DFT results

bcc indium metal; CHGNet 0.3.0 (machine-learned potential); volume: 28.1 Å³ per atom [experiment: In (I4/mmm): volume 26.14 Å³/atom (diffraction)]
LuScGa2O6 (P-3m1, No. 164); MACE-MPA-0 (machine-learned potential); volume: 11.7 Å³ per atom
zincblende boron monophosphide (F-43m, No. 216); r2SCAN; volume: 11.6 Å³ per atom [experiment: volume 11.77 Å³/atom (diffraction)]
ordered Mg0.25Cd0.75O (Pm-3m, No. 221); r2SCAN; volume: 12.5 Å³ per atom
VWN2 (Imm2, No. 44); SevenNet-0 (machine-learned potential); volume: 9.6 Å³ per atom
Sr2TiNbO6 (P4/mmm, No. 123); PBEsol; volume: 12.4 Å³ per atom
Zn3S2Se (Imm2, No. 44); Stillinger-Weber (force field); volume: 21.0 Å³ per atom
ordered MgS0.25Se0.75 (R3m, No. 160); PET-OMat-S (machine-learned potential); volume: 26.0 Å³ per atom